{"formula": "tetragonal CuPt₂Mo", "sg": "P4/mmm, no. 123", "xc": "EAM (force field)", "arithmetic mean of the Voigt and Reuss shear moduli [GPa]": 47.28, "Young's modulus E in the Hill approximation [GPa]": 131.2, "C11 [GPa]": 297.0, "C12 [GPa]": 122.3, "C13 [GPa]": 179.5, "C33 [GPa]": 207.4}
{"formula": "monoclinic YSAt", "sg": "P2₁/m, no. 11", "xc": "PET-MAD-S 1.6 (machine-learned potential)", "arithmetic mean of the Voigt and Reuss shear moduli [GPa]": 7.65, "Young's modulus E in the Hill approximation [GPa]": 19.58, "VRH Poisson's ratio": 0.280, "longitudinal sound velocity v_l (polycrystalline) [km/s]": 2.210, "aggregate shear-wave velocity V_S [km/s]": 1.222, "Θ_D (elastic) [K]": 123.0}
{"formula": "cubic CuPdCa₂", "sg": "Fm3̄m, no. 225", "xc": "PET-OMat-S (machine-learned potential)", "arithmetic mean of the Voigt and Reuss shear moduli [GPa]": 20.32, "Young's modulus E in the Hill approximation [GPa]": 53.20, "C11 [GPa]": 69.12, "C12 [GPa]": 35.07, "C44 [GPa]": 22.87, "VRH Poisson's ratio": 0.309}
{"formula": "CuCNSe", "sg": "R3m", "xc": "PET-OMAD-S (machine-learned potential)", "arithmetic mean of the Voigt and Reuss shear moduli [GPa]": 14.17, "Young's modulus E in the Hill approximation [GPa]": 38.54, "C11 [GPa]": 51.42, "C12 [GPa]": 28.79, "C13 [GPa]": 31.48, "C33 [GPa]": 181.7}
{"formula": "Ta4CuNi2", "sg": "Cmmm", "xc": "EAM (force field)", "arithmetic mean of the Voigt and Reuss shear moduli [GPa]": 34.35, "Young's modulus E in the Hill approximation [GPa]": 95.09, "frequency of the highest optical mode at Γ in the computed cell [cm^-1]": 331.8, "excess enthalpy over a mechanical mixture of P6/mmm Ta₄Cu₃ and P6/mmm Ta₄Ni₃ [meV/atom]": 5.429, "VRH Poisson's ratio": 0.384, "longitudinal sound velocity v_l (polycrystalline) [km/s]": 3.562}
{"formula": "TaAgCu4", "sg": "F-43m", "xc": "PET-OMAD-S (machine-learned potential)", "arithmetic mean of the Voigt and Reuss shear moduli [GPa]": 70.47, "Young's modulus E in the Hill approximation [GPa]": 185.5, "C11 [GPa]": 236.9, "C12 [GPa]": 134.3, "C44 [GPa]": 87.17, "VRH Poisson's ratio": 0.317}
{"formula": "orthorhombic Rh₂Re", "sg": "Immm, no. 71", "xc": "MACE-MPA-0 (machine-learned potential)", "arithmetic mean of the Voigt and Reuss shear moduli [GPa]": 169.6, "Young's modulus E in the Hill approximation [GPa]": 431.9, "VRH Poisson's ratio": 0.273, "longitudinal sound velocity v_l (polycrystalline) [km/s]": 5.982, "aggregate shear-wave velocity V_S [km/s]": 3.342, "Θ_D (elastic) [K]": 456.5}
{"formula": "rhombohedral tantalum diboride (TaB₂)", "sg": "R3̄m, no. 166", "measured": "TaB2 (P6/mmm): shear modulus 228 GPa (powder), Young's modulus 550 GPa", "xc": "PET-OMAD-S (machine-learned potential)", "arithmetic mean of the Voigt and Reuss shear moduli [GPa]": 149.9, "Young's modulus E in the Hill approximation [GPa]": 372.3, "C11 [GPa]": 382.8, "C12 [GPa]": 132.6, "C13 [GPa]": 133.5, "C33 [GPa]": 653.6}
{"formula": "monoclinic AlAgSeTe", "sg": "Cc, no. 9", "xc": "PET-OMAD-S (machine-learned potential)", "arithmetic mean of the Voigt and Reuss shear moduli [GPa]": 16.93, "Young's modulus E in the Hill approximation [GPa]": 45.84, "frequency of the highest optical mode at Γ in the computed cell [cm^-1]": 340.0, "VRH Poisson's ratio": 0.353, "longitudinal sound velocity v_l (polycrystalline) [km/s]": 3.766, "aggregate shear-wave velocity V_S [km/s]": 1.793}
{"formula": "orthorhombic GaTaZr", "sg": "Imma, no. 74", "xc": "PET-OMAD-S (machine-learned potential)", "arithmetic mean of the Voigt and Reuss shear moduli [GPa]": 61.25, "Young's modulus E in the Hill approximation [GPa]": 159.6, "VRH Poisson's ratio": 0.303, "longitudinal sound velocity v_l (polycrystalline) [km/s]": 4.588, "aggregate shear-wave velocity V_S [km/s]": 2.438, "Θ_D (elastic) [K]": 307.4}
{"formula": "YCuHfS4", "sg": "Imma", "xc": "PET-OMAD-S (machine-learned potential)", "arithmetic mean of the Voigt and Reuss shear moduli [GPa]": 30.58, "Young's modulus E in the Hill approximation [GPa]": 81.13, "VRH Poisson's ratio": 0.326, "longitudinal sound velocity v_l (polycrystalline) [km/s]": 4.748, "aggregate shear-wave velocity V_S [km/s]": 2.410, "Θ_D (elastic) [K]": 292.9}
{"formula": "Ba3Sr3Te2Se4", "sg": "C2", "xc": "MACE-MPA-0+D3(BJ) (machine-learned potential)", "arithmetic mean of the Voigt and Reuss shear moduli [GPa]": 23.98, "Young's modulus E in the Hill approximation [GPa]": 59.58, "VRH Poisson's ratio": 0.242, "longitudinal sound velocity v_l (polycrystalline) [km/s]": 3.800, "aggregate shear-wave velocity V_S [km/s]": 2.217, "Θ_D (elastic) [K]": 223.1}
{"formula": "Ti2MoRu", "sg": "Fm-3m", "xc": "PET-OMat-S (machine-learned potential)", "arithmetic mean of the Voigt and Reuss shear moduli [GPa]": 57.04, "Young's modulus E in the Hill approximation [GPa]": 155.3, "C11 [GPa]": 304.3, "C12 [GPa]": 127.7, "C44 [GPa]": 42.27, "VRH Poisson's ratio": 0.361}
{"formula": "tetragonal AlInCu₂Te₄", "sg": "I4̄, no. 82", "xc": "PET-OMat-S+D3(BJ) (machine-learned potential)", "arithmetic mean of the Voigt and Reuss shear moduli [GPa]": 19.95, "Young's modulus E in the Hill approximation [GPa]": 53.24, "C11 [GPa]": 69.22, "C12 [GPa]": 45.30, "C13 [GPa]": 45.80, "C33 [GPa]": 69.09}
{"formula": "triclinic ordered Hf₀.₂₅Zr₀.₇₅O₂", "sg": "P1, no. 1", "xc": "DFT-PBEsol", "arithmetic mean of the Voigt and Reuss shear moduli [GPa]": 93.40, "Young's modulus E in the Hill approximation [GPa]": 240.0, "frequency of the highest optical mode at Γ in the computed cell [cm^-1]": 741.4, "excess enthalpy over a mechanical mixture of P21/c HfO₂ and P21/c ZrO₂ [meV/atom]": 0.310, "VRH Poisson's ratio": 0.285, "longitudinal sound velocity v_l (polycrystalline) [km/s]": 6.689}
{"formula": "rhombohedral Al₃WHf₂", "sg": "R3̄m, no. 166", "xc": "PET-OMAD-S (machine-learned potential)", "arithmetic mean of the Voigt and Reuss shear moduli [GPa]": 84.29, "Young's modulus E in the Hill approximation [GPa]": 210.8, "C11 [GPa]": 243.4, "C12 [GPa]": 85.97, "C13 [GPa]": 87.55, "C33 [GPa]": 256.8}
{"formula": "rhombohedral NbAu₃S₃Te", "sg": "R3m, no. 160", "xc": "PET-OMat-S+D3(BJ) (machine-learned potential)", "arithmetic mean of the Voigt and Reuss shear moduli [GPa]": 17.38, "Young's modulus E in the Hill approximation [GPa]": 44.82, "C11 [GPa]": 60.64, "C12 [GPa]": 22.79, "C13 [GPa]": 27.23, "C33 [GPa]": 45.56}
{"formula": "cubic CrV", "sg": "Pm3̄m, no. 221", "xc": "PET-OMAD-S (machine-learned potential)", "arithmetic mean of the Voigt and Reuss shear moduli [GPa]": 36.66, "Young's modulus E in the Hill approximation [GPa]": 103.9, "frequency of the highest optical mode at Γ in the computed cell [cm^-1]": 321.9, "ΔH_mix from the Im3̄m end members V and Cr [meV/atom]": -98.47, "VRH Poisson's ratio": 0.417, "longitudinal sound velocity v_l (polycrystalline) [km/s]": 5.994}
{"formula": "orthorhombic SnCaSrO₄", "sg": "Pmc2₁, no. 26", "xc": "DFT-PBEsol", "arithmetic mean of the Voigt and Reuss shear moduli [GPa]": 59.28, "Young's modulus E in the Hill approximation [GPa]": 152.6, "frequency of the highest optical mode at Γ in the computed cell [cm^-1]": 588.1, "excess enthalpy over a mechanical mixture of Pbam Ca₂SnO₄ and Pbam Sr₂SnO₄ [meV/atom]": 8.252, "VRH Poisson's ratio": 0.287, "longitudinal sound velocity v_l (polycrystalline) [km/s]": 6.093}
{"formula": "orthorhombic lutetium orthoniobate (LuNbO₄)", "sg": "Cmc2₁, no. 36", "xc": "MACE-MPA-0 (machine-learned potential)", "arithmetic mean of the Voigt and Reuss shear moduli [GPa]": 53.65, "Young's modulus E in the Hill approximation [GPa]": 139.0, "VRH Poisson's ratio": 0.295, "longitudinal sound velocity v_l (polycrystalline) [km/s]": 5.210, "aggregate shear-wave velocity V_S [km/s]": 2.807, "Θ_D (elastic) [K]": 391.9}
{"formula": "cubic AuMgSb", "sg": "F4̄3m, no. 216", "xc": "PET-OMat-S (machine-learned potential)", "arithmetic mean of the Voigt and Reuss shear moduli [GPa]": 16.66, "Young's modulus E in the Hill approximation [GPa]": 45.90, "C11 [GPa]": 80.00, "C12 [GPa]": 53.50, "C44 [GPa]": 19.42, "VRH Poisson's ratio": 0.377}
{"formula": "monoclinic Tl₂KRbBr₄", "sg": "P2/m, no. 10", "xc": "DFT (LDA)", "arithmetic mean of the Voigt and Reuss shear moduli [GPa]": 8.57, "Young's modulus E in the Hill approximation [GPa]": 22.74, "frequency of the highest optical mode at Γ in the computed cell [cm^-1]": 125.5, "VRH Poisson's ratio": 0.328, "longitudinal sound velocity v_l (polycrystalline) [km/s]": 2.559, "aggregate shear-wave velocity V_S [km/s]": 1.296}
{"formula": "LiHf2Ti", "sg": "P4/mmm", "xc": "MACE-MPA-0 (machine-learned potential)", "arithmetic mean of the Voigt and Reuss shear moduli [GPa]": 29.35, "Young's modulus E in the Hill approximation [GPa]": 76.31, "C11 [GPa]": 150.4, "C12 [GPa]": 14.72, "C13 [GPa]": 46.16, "C33 [GPa]": 73.92}
{"formula": "Be2PN3", "sg": "Cmc21", "xc": "PET-MAD-S 1.6+D3(BJ) (machine-learned potential)", "arithmetic mean of the Voigt and Reuss shear moduli [GPa]": 197.0, "Young's modulus E in the Hill approximation [GPa]": 460.6, "VRH Poisson's ratio": 0.169, "longitudinal sound velocity v_l (polycrystalline) [km/s]": 12.29, "aggregate shear-wave velocity V_S [km/s]": 7.752, "Θ_D (elastic) [K]": 1287}
{"formula": "rhombohedral ordered AlP₀.₈As₀.₂", "sg": "R3m, no. 160", "xc": "PET-OMat-S (machine-learned potential)", "arithmetic mean of the Voigt and Reuss shear moduli [GPa]": 45.43, "Young's modulus E in the Hill approximation [GPa]": 114.4, "C11 [GPa]": 147.7, "C12 [GPa]": 49.31, "C13 [GPa]": 39.82, "C33 [GPa]": 157.8}
{"formula": "trigonal Ga₄InBP₆", "sg": "P3m1, no. 156", "xc": "PET-MAD-S 1.6+D3(BJ) (machine-learned potential)", "arithmetic mean of the Voigt and Reuss shear moduli [GPa]": 49.91, "Young's modulus E in the Hill approximation [GPa]": 125.8, "C11 [GPa]": 154.7, "C12 [GPa]": 54.01, "C13 [GPa]": 43.85, "C33 [GPa]": 196.0}
{"formula": "tetragonal ZnLiKTe₂", "sg": "I4̄m2, no. 119", "xc": "PET-OMat-S (machine-learned potential)", "arithmetic mean of the Voigt and Reuss shear moduli [GPa]": 8.27, "Young's modulus E in the Hill approximation [GPa]": 21.80, "C11 [GPa]": 48.17, "C12 [GPa]": 5.55, "C13 [GPa]": 9.92, "C33 [GPa]": 33.54}
{"formula": "monoclinic SnPbMg₂Se₄", "sg": "P2/m, no. 10", "xc": "PET-MAD-S 1.6 (machine-learned potential)", "arithmetic mean of the Voigt and Reuss shear moduli [GPa]": 31.61, "Young's modulus E in the Hill approximation [GPa]": 79.69, "VRH Poisson's ratio": 0.261, "longitudinal sound velocity v_l (polycrystalline) [km/s]": 4.083, "aggregate shear-wave velocity V_S [km/s]": 2.324, "Θ_D (elastic) [K]": 264.8}
{"formula": "W2SiGe3", "sg": "C2", "xc": "MACE-MPA-0 (machine-learned potential)", "arithmetic mean of the Voigt and Reuss shear moduli [GPa]": 103.8, "Young's modulus E in the Hill approximation [GPa]": 269.0, "VRH Poisson's ratio": 0.295, "longitudinal sound velocity v_l (polycrystalline) [km/s]": 5.565, "aggregate shear-wave velocity V_S [km/s]": 2.999, "Θ_D (elastic) [K]": 406.8}
{"formula": "orthorhombic Ti₃Ge", "sg": "Cmcm, no. 63", "xc": "PET-OMat-S (machine-learned potential)", "arithmetic mean of the Voigt and Reuss shear moduli [GPa]": 49.30, "Young's modulus E in the Hill approximation [GPa]": 130.1, "VRH Poisson's ratio": 0.320, "longitudinal sound velocity v_l (polycrystalline) [km/s]": 5.777, "aggregate shear-wave velocity V_S [km/s]": 2.973, "Θ_D (elastic) [K]": 392.6}
{"formula": "orthorhombic Al₂InSb₃", "sg": "Pmn2₁, no. 31", "xc": "DFT-PBEsol", "arithmetic mean of the Voigt and Reuss shear moduli [GPa]": 25.92, "Young's modulus E in the Hill approximation [GPa]": 66.28, "VRH Poisson's ratio": 0.278, "hardness (Vickers, empirical estimate) [GPa]": 3.914, "longitudinal sound velocity v_l (polycrystalline) [km/s]": 4.206}
{"formula": "orthorhombic Fe₂Mn₂ZrHfP₄", "sg": "C222, no. 21", "xc": "MACE-MPA-0 (machine-learned potential)", "arithmetic mean of the Voigt and Reuss shear moduli [GPa]": 82.47, "Young's modulus E in the Hill approximation [GPa]": 212.7, "frequency of the highest optical mode at Γ in the computed cell [cm^-1]": 375.4, "excess enthalpy over a mechanical mixture of I4̄m2 ZrMnFeP₂ and I4̄m2 HfMnFeP₂ [meV/atom]": 1.042, "VRH Poisson's ratio": 0.290, "longitudinal sound velocity v_l (polycrystalline) [km/s]": 5.903}